Computed values

Q: What does r2SCAN give for Mn substituting for Fe (site 2 of 4) in TaNb3Fe8 (R3m) (1 in 32)?
A: The unit-cell edge length a is 4.865 Å, the cell parameter along the c axis is 23.88 Å, the average bond length at the dopant site (6 nearest neighbors) is 2.451 Å and the relative variation of the volume per atom is 0.043 %.

Task: estimate the r2SCAN result for Ga5AlSb4As2 (P1).
Answer: unit-cell edge length a 4.240 Å, b lattice parameter 8.470 Å, cell parameter along the c axis 9.444 Å, density ρ 5.227 g/cm3, average distance from each atom to its closest neighbor 2.541 Å and average distance between Al and its 4 nearest neighbours 2.607 Å

Q: What does r2SCAN give for tetragonal Hf$_5$Pt$_3$ (I4/mcm)?
A: The unit-cell edge length a is 6.783 Å and the cell parameter along the c axis is 13.70 Å.

Task: estimate the r2SCAN result for trigonal CaIr$_2$O$_6$ (P$\bar{3}$1m).
Answer: unit-cell edge length a 5.232 Å, cell parameter along the c axis 4.884 Å, density ρ 7.465 g/cm3, average distance from each atom to its closest neighbor 2.008 Å and smallest interatomic separation 1.963 Å

Q: What does r2SCAN give for Ga(Cu) in stannite Cu2HgSnTe4 (1 out of 10)?
A: The unit-cell edge length a is 6.276 Å, the cell parameter along the c axis is 12.55 Å, the average bond length at the dopant site (4 nearest neighbors) is 2.677 Å and the relative variation of the volume per atom is 2.064 %.

Q: What does r2SCAN give for an antimony atom occupying a tellurium lattice site (Sb$_\text{Te}$) in hexagonal KAuTe (P6$_3$/mmc) (1 in 8)?
A: The unit-cell edge length a is 4.686 Å, the cell parameter along the c axis is 9.949 Å, the average bond length at the dopant site (3 nearest neighbors) is 2.630 Å and the relative variation of the volume per atom is 0.421 %.

Task: estimate the r2SCAN result for monoclinic pentavanadium octasulfide (C2/m).
Answer: unit-cell edge length a 11.36 Å, b lattice parameter 6.683 Å and cell parameter along the c axis 8.004 Å
Experimentally, it has b = 6.65 Å (powder X-ray diffraction, on the paper's own axes).

Task: estimate the r2SCAN result for a gallium atom occupying a silicon lattice site (Ga$_\text{Si}$) in orthorhombic ordered TaNiGe$_{0.5}$Si$_{0.5}$ (Pmc2$_1$) (1 in 4).
Answer: unit-cell edge length a 3.716 Å, b lattice parameter 7.104 Å, cell parameter along the c axis 6.233 Å, average bond length at the dopant site (9 nearest neighbors) 2.547 Å and relative variation of the volume per atom 0.717 %